First-principles data

Within DFT-r2SCAN, orthorhombic BaZn2O3 (Immm) is found to have an aa component of the lattice thermal conductivity tensor at room temperature (BTE with r2SCAN force constants) of 4.32 W m⁻¹ K⁻¹, a component of the lattice thermal conductivity tensor along b at room temperature (DFT-r2SCAN, BTE) of 4.01 W m⁻¹ K⁻¹, a c-axis phonon thermal conductivity κph at room temperature (Boltzmann transport equation, r²SCAN meta-GGA) of 3.94 W m⁻¹ K⁻¹, a phonon mean-free-path at a normalised accumulated thermal conductivity of 0.5 at room temperature (Peierls–Boltzmann equation, r²SCAN) of 19.4 nm, an isotopically pure average lattice thermal conductivity at room temperature (r2SCAN, BTE) of 4.11 W m⁻¹ K⁻¹ and a four-phonon contribution to the total scattering rate of heat-carrying phonons at room temperature (BTE, r2SCAN) of 7.7 %. tetragonal platinum(II) sulfide (P42/mmc) was studied in DFT-r2SCAN, where its aa component of the lattice thermal conductivity tensor at room temperature (BTE with r2SCAN force constants) equals 75.92 W m⁻¹ K⁻¹, its component of the lattice thermal conductivity tensor along b at room temperature (DFT-r2SCAN, BTE) equals 75.92 W m⁻¹ K⁻¹, its c-axis phonon thermal conductivity κph at room temperature (Boltzmann transport equation, r²SCAN meta-GGA) equals 73.60 W m⁻¹ K⁻¹, its phonon mean-free-path at a normalised accumulated thermal conductivity of 0.5 at room temperature (Peierls–Boltzmann equation, r²SCAN) equals 189.4 nm, its isotopically pure average lattice thermal conductivity at room temperature (r2SCAN, BTE) equals 78.88 W m⁻¹ K⁻¹ and its four-phonon contribution to the total scattering rate of heat-carrying phonons at room temperature (BTE, r2SCAN) equals 9.1 %. tetragonal CuIn2AsS2 (I-4m2) was studied in DFT-r2SCAN (remark: without scattering by electrons), where its aa component of the lattice thermal conductivity tensor at room temperature (BTE with r2SCAN force constants) equals 6.76 W m⁻¹ K⁻¹, its component of the lattice thermal conductivity tensor along b at room temperature (DFT-r2SCAN, BTE) equals 6.76 W m⁻¹ K⁻¹, its c-axis phonon thermal conductivity κph at room temperature (Boltzmann transport equation, r²SCAN meta-GGA) equals 4.95 W m⁻¹ K⁻¹, its isotopically pure average lattice thermal conductivity at room temperature (r2SCAN, BTE) equals 6.17 W m⁻¹ K⁻¹ and its largest eigenvalue of κ_lat (r2SCAN, phonon BTE, T = 300 K) equals 6.76 W m⁻¹ K⁻¹. Within DFT-r2SCAN, trigonal ordered Ga0.5Al0.5N (P3m1) is found to have an aa component of the lattice thermal conductivity tensor at room temperature (BTE with r2SCAN force constants) of 213.34 W m⁻¹ K⁻¹, a component of the lattice thermal conductivity tensor along b at room temperature (DFT-r2SCAN, BTE) of 213.34 W m⁻¹ K⁻¹, a c-axis phonon thermal conductivity κph at room temperature (Boltzmann transport equation, r²SCAN meta-GGA) of 133.08 W m⁻¹ K⁻¹, a phonon mean-free-path at a normalised accumulated thermal conductivity of 0.5 at room temperature (Peierls–Boltzmann equation, r²SCAN) of 528.3 nm, an isotopically pure average lattice thermal conductivity at room temperature (r2SCAN, BTE) of 200.04 W m⁻¹ K⁻¹ and a four-phonon contribution to the total scattering rate of heat-carrying phonons at room temperature (BTE, r2SCAN) of 3.0 %. Within DFT-r2SCAN, tetragonal Ag2InGaSe4 (I-4) is found to have an aa component of the lattice thermal conductivity tensor at room temperature (BTE with r2SCAN force constants) of 0.69 W m⁻¹ K⁻¹, a component of the lattice thermal conductivity tensor along b at room temperature (DFT-r2SCAN, BTE) of 0.69 W m⁻¹ K⁻¹, a c-axis phonon thermal conductivity κph at room temperature (Boltzmann transport equation, r²SCAN meta-GGA) of 0.63 W m⁻¹ K⁻¹, a phonon mean-free-path at a normalised accumulated thermal conductivity of 0.5 at room temperature (Peierls–Boltzmann equation, r²SCAN) of 14.0 nm, an isotopically pure average lattice thermal conductivity at room temperature (r2SCAN, BTE) of 0.67 W m⁻¹ K⁻¹ and a four-phonon contribution to the total scattering rate of heat-carrying phonons at room temperature (BTE, r2SCAN) of 33.5 %. monoclinic AgMgInSe3 (Cm) was studied in r2SCAN+rVV10, where its aa component of the lattice thermal conductivity tensor at room temperature (BTE with r2SCAN force constants) equals 1.06 W m⁻¹ K⁻¹, its component of the lattice thermal conductivity tensor along b at room temperature (DFT-r2SCAN, BTE) equals 1.52 W m⁻¹ K⁻¹, its c-axis phonon thermal conductivity κph at room temperature (Boltzmann transport equation, r²SCAN meta-GGA) equals 0.98 W m⁻¹ K⁻¹, its phonon mean-free-path at a normalised accumulated thermal conductivity of 0.5 at room temperature (Peierls–Boltzmann equation, r²SCAN) equals 16.0 nm, its isotopically pure average lattice thermal conductivity at room temperature (r2SCAN, BTE) equals 1.20 W m⁻¹ K⁻¹ and its four-phonon contribution to the total scattering rate of heat-carrying phonons at room temperature (BTE, r2SCAN) equals 37.0 %. Within r2SCAN+rVV10, orthorhombic Cu3NbTe2Se2 (Cmm2) is found to have an aa component of the lattice thermal conductivity tensor at room temperature (BTE with r2SCAN force constants) of 5.52 W m⁻¹ K⁻¹, a component of the lattice thermal conductivity tensor along b at room temperature (DFT-r2SCAN, BTE) of 5.40 W m⁻¹ K⁻¹, a c-axis phonon thermal conductivity κph at room temperature (Boltzmann transport equation, r²SCAN meta-GGA) of 5.19 W m⁻¹ K⁻¹, a phonon mean-free-path at a normalised accumulated thermal conductivity of 0.5 at room temperature (Peierls–Boltzmann equation, r²SCAN) of 84.4 nm, an isotopically pure average lattice thermal conductivity at room temperature (r2SCAN, BTE) of 5.46 W m⁻¹ K⁻¹ and a four-phonon contribution to the total scattering rate of heat-carrying phonons at room temperature (BTE, r2SCAN) of 8.9 %. chalcopyrite MgSnP2 was studied in r2SCAN+rVV10, where its aa component of the lattice thermal conductivity tensor at room temperature (BTE with r2SCAN force constants) equals 17.92 W m⁻¹ K⁻¹, its component of the lattice thermal conductivity tensor along b at room temperature (DFT-r2SCAN, BTE) equals 17.92 W m⁻¹ K⁻¹, its c-axis phonon thermal conductivity κph at room temperature (Boltzmann transport equation, r²SCAN meta-GGA) equals 20.27 W m⁻¹ K⁻¹, its phonon mean-free-path at a normalised accumulated thermal conductivity of 0.5 at room temperature (Peierls–Boltzmann equation, r²SCAN) equals 240.9 nm, its isotopically pure average lattice thermal conductivity at room temperature (r2SCAN, BTE) equals 19.73 W m⁻¹ K⁻¹ and its four-phonon contribution to the total scattering rate of heat-carrying phonons at room temperature (dispersion-corrected r2SCAN) equals 8.2 %. Within r2SCAN+rVV10, chalcopyrite cadmium tin arsenide (remark: without scattering by electrons) is found to have an aa component of the lattice thermal conductivity tensor at room temperature (BTE with r2SCAN force constants) of 7.97 W m⁻¹ K⁻¹, a component of the lattice thermal conductivity tensor along b at room temperature (DFT-r2SCAN, BTE) of 7.97 W m⁻¹ K⁻¹, a c-axis phonon thermal conductivity κph at room temperature (Boltzmann transport equation, r²SCAN meta-GGA) of 7.96 W m⁻¹ K⁻¹, an isotopically pure average lattice thermal conductivity at room temperature (r2SCAN, BTE) of 8.07 W m⁻¹ K⁻¹ and a largest eigenvalue of κ_lat (r2SCAN, phonon BTE, T = 300 K) of 7.97 W m⁻¹ K⁻¹. When it is measured, the thermal conductivity is 7.5 W/(m K) (polycrystal, 300 K) and the thermal conductivity is 4 W/(m K) (298 K). tetragonal MgHgCd2S4 (I-42m) was studied in r2SCAN+rVV10, where its aa component of the lattice thermal conductivity tensor at room temperature (BTE with r2SCAN force constants) equals 2.25 W m⁻¹ K⁻¹, its component of the lattice thermal conductivity tensor along b at room temperature (DFT-r2SCAN, BTE) equals 2.25 W m⁻¹ K⁻¹, its c-axis phonon thermal conductivity κph at room temperature (Boltzmann transport equation, r²SCAN meta-GGA) equals 1.68 W m⁻¹ K⁻¹, its phonon mean-free-path at a normalised accumulated thermal conductivity of 0.5 at room temperature (Peierls–Boltzmann equation, r²SCAN) equals 38.6 nm, its isotopically pure average lattice thermal conductivity at room temperature (r2SCAN, BTE) equals 2.09 W m⁻¹ K⁻¹ and its four-phonon contribution to the total scattering rate of heat-carrying phonons at room temperature (BTE, r2SCAN) equals 33.5 %. Within DFT-r2SCAN, orthorhombic Cd2ZnS3 (Cmc21) is found to have an aa component of the lattice thermal conductivity tensor at room temperature (BTE with r2SCAN force constants) of 8.14 W m⁻¹ K⁻¹, a component of the lattice thermal conductivity tensor along b at room temperature (DFT-r2SCAN, BTE) of 8.49 W m⁻¹ K⁻¹, a c-axis phonon thermal conductivity κph at room temperature (Boltzmann transport equation, r²SCAN meta-GGA) of 9.04 W m⁻¹ K⁻¹, a phonon mean-free-path at a normalised accumulated thermal conductivity of 0.5 at room temperature (Peierls–Boltzmann equation, r²SCAN) of 168.2 nm, an isotopically pure average lattice thermal conductivity at room temperature (r2SCAN, BTE) of 8.85 W m⁻¹ K⁻¹ and a four-phonon contribution to the total scattering rate of heat-carrying phonons at room temperature (BTE, r2SCAN) of 22.7 %. Within DFT-r2SCAN, triclinic BGGSe (P1) is found to have an aa component of the lattice thermal conductivity tensor at room temperature (BTE with r2SCAN force constants) of 0.63 W m⁻¹ K⁻¹, a component of the lattice thermal conductivity tensor along b at room temperature (DFT-r2SCAN, BTE) of 0.64 W m⁻¹ K⁻¹, a c-axis phonon thermal conductivity κph at room temperature (Boltzmann transport equation, r²SCAN meta-GGA) of 0.58 W m⁻¹ K⁻¹, a phonon mean-free-path at a normalised accumulated thermal conductivity of 0.5 at room temperature (Peierls–Boltzmann equation, r²SCAN) of 11.6 nm, an isotopically pure average lattice thermal conductivity at room temperature (r2SCAN, BTE) of 0.64 W m⁻¹ K⁻¹ and a four-phonon contribution to the total scattering rate of heat-carrying phonons at room temperature (BTE, r2SCAN) of 15.0 %. As measured, BaGa2GeSe6 (R3) has a thermal conductivity of 0.63 W/(m K) (in the basal plane, 298 K) and a thermal conductivity of 0.76 W/(m K) (along c, 298 K). Within r2SCAN+rVV10, stannite-type copper zinc germanium sulfide is found to have an aa component of the lattice thermal conductivity tensor at room temperature (BTE with r2SCAN force constants) of 10.76 W m⁻¹ K⁻¹, a component of the lattice thermal conductivity tensor along b at room temperature (DFT-r2SCAN, BTE) of 10.76 W m⁻¹ K⁻¹, a c-axis phonon thermal conductivity κph at room temperature (Boltzmann transport equation, r²SCAN meta-GGA) of 9.32 W m⁻¹ K⁻¹, a phonon mean-free-path at a normalised accumulated thermal conductivity of 0.5 at room temperature (Peierls–Boltzmann equation, r²SCAN) of 168.5 nm, an isotopically pure average lattice thermal conductivity at room temperature (r2SCAN, BTE) of 10.42 W m⁻¹ K⁻¹ and a four-phonon contribution to the total scattering rate of heat-carrying phonons at room temperature (BTE, r2SCAN) of 15.0 %. Within r2SCAN+rVV10, half-Heusler TiPtSn (F-43m) is found to have an aa component of the lattice thermal conductivity tensor at room temperature (BTE with r2SCAN force constants) of 19.88 W m⁻¹ K⁻¹, a component of the lattice thermal conductivity tensor along b at room temperature (DFT-r2SCAN, BTE) of 19.88 W m⁻¹ K⁻¹, a c-axis phonon thermal conductivity κph at room temperature (Boltzmann transport equation, r²SCAN meta-GGA) of 19.88 W m⁻¹ K⁻¹, a phonon mean-free-path at a normalised accumulated thermal conductivity of 0.5 at room temperature (Peierls–Boltzmann equation, r²SCAN) of 162.1 nm, an isotopically pure average lattice thermal conductivity at room temperature (r2SCAN, BTE) of 20.43 W m⁻¹ K⁻¹ and a four-phonon contribution to the total scattering rate of heat-carrying phonons at room temperature (dispersion-corrected r2SCAN) of 4.32 %. tetragonal MgGa2PbAs4 (I-42m) was studied in r2SCAN+rVV10, where its aa component of the lattice thermal conductivity tensor at room temperature (BTE with r2SCAN force constants) equals 10.67 W m⁻¹ K⁻¹, its component of the lattice thermal conductivity tensor along b at room temperature (DFT-r2SCAN, BTE) equals 10.67 W m⁻¹ K⁻¹, its c-axis phonon thermal conductivity κph at room temperature (Boltzmann transport equation, r²SCAN meta-GGA) equals 9.25 W m⁻¹ K⁻¹, its phonon mean-free-path at a normalised accumulated thermal conductivity of 0.5 at room temperature (Peierls–Boltzmann equation, r²SCAN) equals 158.1 nm, its isotopically pure average lattice thermal conductivity at room temperature (r2SCAN, BTE) equals 10.27 W m⁻¹ K⁻¹ and its four-phonon contribution to the total scattering rate of heat-carrying phonons at room temperature (BTE, r2SCAN) equals 10.3 %. Within r2SCAN+rVV10, cubic ordered InSb0.25P0.75 (P-43m) is found to have an aa component of the lattice thermal conductivity tensor at room temperature (BTE with r2SCAN force constants) of 18.63 W m⁻¹ K⁻¹, a component of the lattice thermal conductivity tensor along b at room temperature (DFT-r2SCAN, BTE) of 18.63 W m⁻¹ K⁻¹, a c-axis phonon thermal conductivity κph at room temperature (Boltzmann transport equation, r²SCAN meta-GGA) of 18.63 W m⁻¹ K⁻¹, a phonon mean-free-path at a normalised accumulated thermal conductivity of 0.5 at room temperature (Peierls–Boltzmann equation, r²SCAN) of 284.0 nm, an isotopically pure average lattice thermal conductivity at room temperature (r2SCAN, BTE) of 18.71 W m⁻¹ K⁻¹ and a four-phonon contribution to the total scattering rate of heat-carrying phonons at room temperature (BTE, r2SCAN) of 17.3 %. tetragonal CuZn2AlTe4 (I-42m) was studied in DFT-r2SCAN, where its aa component of the lattice thermal conductivity tensor at room temperature (BTE with r2SCAN force constants) equals 11.27 W m⁻¹ K⁻¹, its component of the lattice thermal conductivity tensor along b at room temperature (DFT-r2SCAN, BTE) equals 11.27 W m⁻¹ K⁻¹, its c-axis phonon thermal conductivity κph at room temperature (Boltzmann transport equation, r²SCAN meta-GGA) equals 11.17 W m⁻¹ K⁻¹, its phonon mean-free-path at a normalised accumulated thermal conductivity of 0.5 at room temperature (Peierls–Boltzmann equation, r²SCAN) equals 202.7 nm, its isotopically pure average lattice thermal conductivity at room temperature (r2SCAN, BTE) equals 11.52 W m⁻¹ K⁻¹ and its four-phonon contribution to the total scattering rate of heat-carrying phonons at room temperature (BTE, r2SCAN) equals 15.4 %. monoclinic AgCd2GaSe2S2 (Cm) was studied in r2SCAN+rVV10, where its aa component of the lattice thermal conductivity tensor at room temperature (BTE with r2SCAN force constants) equals 0.78 W m⁻¹ K⁻¹, its component of the lattice thermal conductivity tensor along b at room temperature (DFT-r2SCAN, BTE) equals 1.19 W m⁻¹ K⁻¹, its c-axis phonon thermal conductivity κph at room temperature (Boltzmann transport equation, r²SCAN meta-GGA) equals 0.91 W m⁻¹ K⁻¹, its phonon mean-free-path at a normalised accumulated thermal conductivity of 0.5 at room temperature (Peierls–Boltzmann equation, r²SCAN) equals 9.6 nm, its isotopically pure average lattice thermal conductivity at room temperature (r2SCAN, BTE) equals 0.97 W m⁻¹ K⁻¹ and its four-phonon contribution to the total scattering rate of heat-carrying phonons at room temperature (BTE, r2SCAN) equals 32.0 %. orthorhombic Mg2CdZn2Se5 (Imm2) was studied in r2SCAN+rVV10, where its aa component of the lattice thermal conductivity tensor at room temperature (BTE with r2SCAN force constants) equals 7.97 W m⁻¹ K⁻¹, its component of the lattice thermal conductivity tensor along b at room temperature (DFT-r2SCAN, BTE) equals 4.89 W m⁻¹ K⁻¹, its c-axis phonon thermal conductivity κph at room temperature (Boltzmann transport equation, r²SCAN meta-GGA) equals 6.56 W m⁻¹ K⁻¹, its phonon mean-free-path at a normalised accumulated thermal conductivity of 0.5 at room temperature (Peierls–Boltzmann equation, r²SCAN) equals 101.6 nm, its isotopically pure average lattice thermal conductivity at room temperature (r2SCAN, BTE) equals 6.69 W m⁻¹ K⁻¹ and its four-phonon contribution to the total scattering rate of heat-carrying phonons at room temperature (BTE, r2SCAN) equals 15.5 %. tetragonal tristrontium aluminate (I4/mmm) was studied in DFT-r2SCAN, where its aa component of the lattice thermal conductivity tensor at room temperature (BTE with r2SCAN force constants) equals 10.23 W m⁻¹ K⁻¹, its component of the lattice thermal conductivity tensor along b at room temperature (DFT-r2SCAN, BTE) equals 10.23 W m⁻¹ K⁻¹, its c-axis phonon thermal conductivity κph at room temperature (Boltzmann transport equation, r²SCAN meta-GGA) equals 6.32 W m⁻¹ K⁻¹, its phonon mean-free-path at a normalised accumulated thermal conductivity of 0.5 at room temperature (Peierls–Boltzmann equation, r²SCAN) equals 20.0 nm, its isotopically pure average lattice thermal conductivity at room temperature (r2SCAN, BTE) equals 8.96 W m⁻¹ K⁻¹ and its four-phonon contribution to the total scattering rate of heat-carrying phonons at room temperature (BTE, r2SCAN) equals 4.2 %. Within r2SCAN+rVV10, rhombohedral LaY3S6 (R-3) is found to have an aa component of the lattice thermal conductivity tensor at room temperature (BTE with r2SCAN force constants) of 2.09 W m⁻¹ K⁻¹, a component of the lattice thermal conductivity tensor along b at room temperature (DFT-r2SCAN, BTE) of 2.09 W m⁻¹ K⁻¹, a c-axis phonon thermal conductivity κph at room temperature (Boltzmann transport equation, r²SCAN meta-GGA) of 2.42 W m⁻¹ K⁻¹, a phonon mean-free-path at a normalised accumulated thermal conductivity of 0.5 at room temperature (Peierls–Boltzmann equation, r²SCAN) of 29.9 nm, an isotopically pure average lattice thermal conductivity at room temperature (r2SCAN, BTE) of 2.20 W m⁻¹ K⁻¹ and a four-phonon contribution to the total scattering rate of heat-carrying phonons at room temperature (BTE, r2SCAN) of 8.7 %. Ba3Zn2P4 (C2/m) was studied in DFT-r2SCAN (remark: without scattering by electrons), where its aa component of the lattice thermal conductivity tensor at room temperature (BTE with r2SCAN force constants) equals 1.89 W m⁻¹ K⁻¹, its component of the lattice thermal conductivity tensor along b at room temperature (DFT-r2SCAN, BTE) equals 2.47 W m⁻¹ K⁻¹, its c-axis phonon thermal conductivity κph at room temperature (Boltzmann transport equation, r²SCAN meta-GGA) equals 1.73 W m⁻¹ K⁻¹, its isotopically pure average lattice thermal conductivity at room temperature (r2SCAN, BTE) equals 2.07 W m⁻¹ K⁻¹ and its largest eigenvalue of κ_lat (r2SCAN, phonon BTE, T = 300 K) equals 2.47 W m⁻¹ K⁻¹. orthorhombic BaAu2SiS4 (I222) was studied in r2SCAN+rVV10, where its aa component of the lattice thermal conductivity tensor at room temperature (BTE with r2SCAN force constants) equals 2.69 W m⁻¹ K⁻¹, its component of the lattice thermal conductivity tensor along b at room temperature (DFT-r2SCAN, BTE) equals 0.73 W m⁻¹ K⁻¹, its c-axis phonon thermal conductivity κph at room temperature (Boltzmann transport equation, r²SCAN meta-GGA) equals 1.40 W m⁻¹ K⁻¹, its phonon mean-free-path at a normalised accumulated thermal conductivity of 0.5 at room temperature (Peierls–Boltzmann equation, r²SCAN) equals 14.0 nm, its isotopically pure average lattice thermal conductivity at room temperature (r2SCAN, BTE) equals 1.62 W m⁻¹ K⁻¹ and its four-phonon contribution to the total scattering rate of heat-carrying phonons at room temperature (BTE, r2SCAN) equals 13.3 %. orthorhombic Ba2MnTe3 (Pnma) was studied in r2SCAN+rVV10 (remark: without scattering by spins), where its aa component of the lattice thermal conductivity tensor at room temperature (BTE with r2SCAN force constants) equals 1.18 W m⁻¹ K⁻¹, its component of the lattice thermal conductivity tensor along b at room temperature (DFT-r2SCAN, BTE) equals 1.86 W m⁻¹ K⁻¹, its c-axis phonon thermal conductivity κph at room temperature (Boltzmann transport equation, r²SCAN meta-GGA) equals 1.08 W m⁻¹ K⁻¹, its isotopically pure average lattice thermal conductivity at room temperature (r2SCAN, BTE) equals 1.39 W m⁻¹ K⁻¹ and its largest eigenvalue of κ_lat (r2SCAN, phonon BTE, T = 300 K) equals 1.86 W m⁻¹ K⁻¹. Within DFT-r2SCAN, α-strontium aluminate is found to have an aa component of the lattice thermal conductivity tensor at room temperature (BTE with r2SCAN force constants) of 2.85 W m⁻¹ K⁻¹, a component of the lattice thermal conductivity tensor along b at room temperature (DFT-r2SCAN, BTE) of 2.51 W m⁻¹ K⁻¹, a c-axis phonon thermal conductivity κph at room temperature (Boltzmann transport equation, r²SCAN meta-GGA) of 2.82 W m⁻¹ K⁻¹, a phonon mean-free-path at a normalised accumulated thermal conductivity of 0.5 at room temperature (Peierls–Boltzmann equation, r²SCAN) of 30.6 nm, an isotopically pure average lattice thermal conductivity at room temperature (r2SCAN, BTE) of 2.73 W m⁻¹ K⁻¹ and a four-phonon contribution to the total scattering rate of heat-carrying phonons at room temperature (BTE, r2SCAN) of 9.5 %. Within DFT-r2SCAN, tetragonal Al2WO6 (P42/mnm) is found to have an aa component of the lattice thermal conductivity tensor at room temperature (BTE with r2SCAN force constants) of 14.56 W m⁻¹ K⁻¹, a component of the lattice thermal conductivity tensor along b at room temperature (DFT-r2SCAN, BTE) of 14.56 W m⁻¹ K⁻¹, a c-axis phonon thermal conductivity κph at room temperature (Boltzmann transport equation, r²SCAN meta-GGA) of 12.29 W m⁻¹ K⁻¹, a phonon mean-free-path at a normalised accumulated thermal conductivity of 0.5 at room temperature (Peierls–Boltzmann equation, r²SCAN) of 61.9 nm, an isotopically pure average lattice thermal conductivity at room temperature (r2SCAN, BTE) of 13.90 W m⁻¹ K⁻¹ and a four-phonon contribution to the total scattering rate of heat-carrying phonons at room temperature (BTE, r2SCAN) of 3.6 %. Within DFT-r2SCAN, ordered chalcopyrite zinc tin phosphide is found to have an aa component of the lattice thermal conductivity tensor at room temperature (BTE with r2SCAN force constants) of 37.87 W m⁻¹ K⁻¹, a component of the lattice thermal conductivity tensor along b at room temperature (DFT-r2SCAN, BTE) of 37.87 W m⁻¹ K⁻¹, a c-axis phonon thermal conductivity κph at room temperature (Boltzmann transport equation, r²SCAN meta-GGA) of 38.85 W m⁻¹ K⁻¹, a phonon mean-free-path at a normalised accumulated thermal conductivity of 0.5 at room temperature (Peierls–Boltzmann equation, r²SCAN) of 415.1 nm, an isotopically pure average lattice thermal conductivity at room temperature (r2SCAN, BTE) of 43.63 W m⁻¹ K⁻¹ and a four-phonon contribution to the total scattering rate of heat-carrying phonons at room temperature (BTE, r2SCAN) of 14.5 %. Experiment gives it a thermal conductivity of 4.2 W/(m K) (polycrystal, 300 K, flash thermal diffusivity). Within DFT-r2SCAN, orthorhombic strontium zirconium selenide (Pnma) is found to have an aa component of the lattice thermal conductivity tensor at room temperature (BTE with r2SCAN force constants) of 0.98 W m⁻¹ K⁻¹, a component of the lattice thermal conductivity tensor along b at room temperature (DFT-r2SCAN, BTE) of 2.48 W m⁻¹ K⁻¹, a c-axis phonon thermal conductivity κph at room temperature (Boltzmann transport equation, r²SCAN meta-GGA) of 0.84 W m⁻¹ K⁻¹, a phonon mean-free-path at a normalised accumulated thermal conductivity of 0.5 at room temperature (Peierls–Boltzmann equation, r²SCAN) of 8.0 nm, an isotopically pure average lattice thermal conductivity at room temperature (r2SCAN, BTE) of 1.45 W m⁻¹ K⁻¹ and a four-phonon contribution to the total scattering rate of heat-carrying phonons at room temperature (BTE, r2SCAN) of 10.2 %. Within DFT-r2SCAN, tetragonal hafnium germanate (I41/a) is found to have an aa component of the lattice thermal conductivity tensor at room temperature (BTE with r2SCAN force constants) of 13.82 W m⁻¹ K⁻¹, a component of the lattice thermal conductivity tensor along b at room temperature (DFT-r2SCAN, BTE) of 13.82 W m⁻¹ K⁻¹, a c-axis phonon thermal conductivity κph at room temperature (Boltzmann transport equation, r²SCAN meta-GGA) of 9.72 W m⁻¹ K⁻¹, a phonon mean-free-path at a normalised accumulated thermal conductivity of 0.5 at room temperature (Peierls–Boltzmann equation, r²SCAN) of 56.9 nm, an isotopically pure average lattice thermal conductivity at room temperature (r2SCAN, BTE) of 12.58 W m⁻¹ K⁻¹ and a four-phonon contribution to the total scattering rate of heat-carrying phonons at room temperature (BTE, r2SCAN) of 2.0 %. Within DFT-r2SCAN, rhombohedral TlDyTe2 (R-3m) is found to have an aa component of the lattice thermal conductivity tensor at room temperature (BTE with r2SCAN force constants) of 1.05 W m⁻¹ K⁻¹, a component of the lattice thermal conductivity tensor along b at room temperature (DFT-r2SCAN, BTE) of 1.05 W m⁻¹ K⁻¹, a c-axis phonon thermal conductivity κph at room temperature (Boltzmann transport equation, r²SCAN meta-GGA) of 0.79 W m⁻¹ K⁻¹, a phonon mean-free-path at a normalised accumulated thermal conductivity of 0.5 at room temperature (Peierls–Boltzmann equation, r²SCAN) of 11.8 nm, an isotopically pure average lattice thermal conductivity at room temperature (r2SCAN, BTE) of 0.97 W m⁻¹ K⁻¹ and a four-phonon contribution to the total scattering rate of heat-carrying phonons at room temperature (BTE, r2SCAN) of 21.0 %. Within DFT-r2SCAN, monoclinic Mg5CdS6 (C2/m) is found to have an aa component of the lattice thermal conductivity tensor at room temperature (BTE with r2SCAN force constants) of 4.48 W m⁻¹ K⁻¹, a component of the lattice thermal conductivity tensor along b at room temperature (DFT-r2SCAN, BTE) of 4.30 W m⁻¹ K⁻¹, a c-axis phonon thermal conductivity κph at room temperature (Boltzmann transport equation, r²SCAN meta-GGA) of 4.69 W m⁻¹ K⁻¹, a phonon mean-free-path at a normalised accumulated thermal conductivity of 0.5 at room temperature (Peierls–Boltzmann equation, r²SCAN) of 22.7 nm, an isotopically pure average lattice thermal conductivity at room temperature (r2SCAN, BTE) of 4.48 W m⁻¹ K⁻¹ and a four-phonon contribution to the total scattering rate of heat-carrying phonons at room temperature (BTE, r2SCAN) of 12.5 %. hexagonal lanthanum oxysulfide was studied in DFT-r2SCAN, where its aa component of the lattice thermal conductivity tensor at room temperature (BTE with r2SCAN force constants) equals 11.72 W m⁻¹ K⁻¹, its component of the lattice thermal conductivity tensor along b at room temperature (DFT-r2SCAN, BTE) equals 11.72 W m⁻¹ K⁻¹, its c-axis phonon thermal conductivity κph at room temperature (Boltzmann transport equation, r²SCAN meta-GGA) equals 8.64 W m⁻¹ K⁻¹, its phonon mean-free-path at a normalised accumulated thermal conductivity of 0.5 at room temperature (Peierls–Boltzmann equation, r²SCAN) equals 74.2 nm, its isotopically pure average lattice thermal conductivity at room temperature (r2SCAN, BTE) equals 10.71 W m⁻¹ K⁻¹ and its four-phonon contribution to the total scattering rate of heat-carrying phonons at room temperature (BTE, r2SCAN) equals 4.0 %. Experiment gives it a thermal conductivity of 0.05 W/(cm K) (hexagonal, single crystal).